At the vdW-DF3-opt2 level, alpha-Cr shows a spin moment of chromium of 0.71 μB. When it is measured, the ordered moment is 0.59 μB (bcc, spin-density-wave antiferromagnet, for Cr).

According to RPBE, clinopyroxene LiCrGe2O6 [P21/c, #14] has a spin moment of chromium of 2.37 μB. In experiments on it, the ordered moment is 2.33 μB (monoclinic pyroxene, low-temperature, powder, for Cr, neutron diffraction).

At the revPBE+D3 level, zircon-type YCrO4 (remark: D3 may have made this false) shows a spin moment of chromium of 0.76 μB.

At the PBEsol level, CrS [C2/c, #15] shows a spin moment of chromium of 1.84 μB. Experiment gives it an ordered moment of 3.4 μB (for Cr, 77 K).

According to vdW-DF-cx, A15 Cr3Ga has a spin moment of chromium of 0.00 μB.

At the optB88-vdW level, CrP4 [C2/c] shows a spin moment of chromium of 0.00 μB.

According to rev-vdW-DF2, Cr2GeC MAX phase has a spin moment of chromium of 0.64 μB.

According to vdW-DF2, spinel CdCr2O4 [Fd-3m, #227] has a spin moment of chromium of 2.42 μB.

At the PBE level, CrCl2 [Pnnm, #58] shows a spin moment of chromium of 3.31 μB. Measurements on it find an ordered moment of 3.86 μB (distorted rutile, for Cr).

According to revTPSS, SmCrO3 [Pnma, #62] (remark: 4f moments left out) has a spin moment of chromium of 2.25 μB.

At the rev-vdW-DF2 level, Sc3CrO6 [R-3, #148] shows a spin moment of chromium of 2.38 μB.

According to OFR2, spinel CdCr2Se4 [Fd-3m, #227] has a spin moment of chromium of 2.81 μB.

At the r2SCAN level, Cr7C3 [Pnma] shows a spin moment of chromium of 1.27 μB.

At the vdW-DF2 level, Cr2SiO4 [Fddd, #70] shows a spin moment of chromium of 2.69 μB.

According to optB86b-vdW, CrAs [Pnma] has a spin moment of chromium of 2.03 μB and a spin moment of arsenic of 0.01 μB. In experiments on it, the ordered moment is 1.7 μB (orthorhombic MnP-type, powder, for Cr, neutron diffraction).

At the revPBE level, PdCrO2 delafossite shows a spin moment of chromium of 2.27 μB. Experimentally, PdCrO2 (R-3m) has an ordered moment of 2.2 μB (for Cr, at 2 K, by neutron diffraction, on a single crystal).